Simulation summary

compound  space group  experiment  theory  bulk modulus [GPa]
GaIn4P2As3  R3m, #160  -  PET-OMat-S (machine-learned potential)  53
matlockite-type BaFCl  P4/nmm, #129  bulk modulus 45 GPa (powder, high-pressure X-ray diffraction)  r2SCAN  47
W2Mo5  C2/m  -  EAM (force field)  293
SnCuAg2  Pmn2_1, #31  -  PET-OMat-S (machine-learned potential)  81
AgNa5K2Se4  Cm, #8  -  SevenNet-0 (machine-learned potential)  22
CuPtCo  P3m1, #156  -  EAM (force field)  169
GaInAg2Te4  I-4, #82  -  LDA  52
GaInSe2  R3m, #160  -  PET-MAD-S 1.6+D3(BJ) (machine-learned potential)  32